Calculated properties

Task: estimate the LDA (VWN) result for InGaNAs [P3m1].
Answer: density of states within about 0.2 eV of the Fermi level 0.283 states/eV per atom

Task: estimate the PET-MAD-S 1.6 (machine-learned potential) result for LuIn2Ge [P4/mmm].
Answer: formation energy -0.40 eV per atom

Q: What does HSE06@PBE give for GeSe₂ [I-42d]?
A: The theoretical smallest direct gap is 2.489 eV.
When GeSe2 (P21/c) is measured, the band gap is 2.5 eV (crystalline).

Task: estimate the PBEsol result for cubic SrRuO₃ [Pm-3m].
Answer: volume 12.0 Å³ per atom
When SrRuO3 (Pnma) is measured, the volume is 12.08 Å³/atom (diffraction).

Task: estimate the r2SCAN+rVV10 result for lead manganese selenide (PbMnSe₂) [I4₁/amd].
Answer: largest spin moment on one atom 4.442 μB

Task: estimate the PW91 result for a sheet of hafnium tin sulfide (HfSnS₄).
Answer: ionization energy 6.66 eV

Q: What does PBE give for Ti3SiGe4 [P-43m]?
A: The formation energy is 0.43 eV per atom.

Q: What does LDA give for TiGe [P63/mmc]?
A: The volume is 20.3 Å³ per atom.

Task: estimate the PBEsol result for rock-salt PbTe [Fm-3m] (-0.5% biaxial strain in the (001) plane).
Answer: lowest optical phonon at the zone centre (negative if imaginary) 44.19 cm⁻¹

Q: What does PBEsol give for Pb2ZrTiO6 [Pmm2]?
A: The formation energy is -2.48 eV per atom.

Task: estimate the r²SCAN result for tungsten molybdenum nitride (WMo₃N₄) [C2/m].
Answer: shortest distance from Mo to its first shell of neighbours 2.149 Å and longest distance from Mo to its first shell of neighbours 2.224 Å

Q: What does PET-OMAD-S (machine-learned potential) give for LaScBiAlO6 [R3]?
A: The volume is 13.0 Å³ per atom.